Computed values

| Formula | Symmetry | observed | Functional | Theoretical band gap [eV] |
|---|---|---|---|---|
| cubic perovskite CsCdBr3 | Pm-3m | CsCdBr3 (P63/mmc): optical gap 4.1 eV (experimental value quoted from earlier work) | r2SCAN+rVV10 | 1.45 |